Calculated properties

nickel silver selenide (Ni₅AgSe) (P4/mmm)
functional: HSE06
energy of formation: 0.1 eV per atom

tantalum nitride (Ta₄N₅) (I4/m)
functional: r²SCAN
lattice constant a: 6.872 Å
lattice constant c: 4.274 Å
density: 13.06 g/cm³
mean distance to the nearest neighbour: 2.107 Å
observed: a = 6.835, c = 4.272 Å

NpPt intermetallic (Cmcm), +2% isotropic strain within the (001) plane
functional: r²SCAN
volume: 24 Å³ per atom

Mn₄Co₈ZnIn₃ intermetallic (Pm3̄m), +0.5% isotropic strain within the (110) plane
functional: r²SCAN
net moment: 1.5 μB per atom

lanthanum indium germanide (La₃In₄Ge₂) (C2/m)
functional: HSEsol
calculated band gap: 0.0 eV

TiWN2 (P3m1), +1.6% uniaxial strain along [1-100]
functional: MACE-MPA-0 (machine-learned potential)
remark: doubtful: it relaxed to a cell whose proportions differ from the given one's by over 8%
volume: 12 Å³ per atom

C8H6N2S6 (P21/c)
functional: HSE06+D3(BJ)
mean electron mass: 0.78 electron masses

tin platinum selenide (Sn₂PtSe₆) (C2/m), -1% isotropic strain within the (001) plane
functional: r2SCAN+rVV10
energy relative to the unstrained cell: 1.221 meV/atom
mean in-plane stress, positive in tension: -0.776 GPa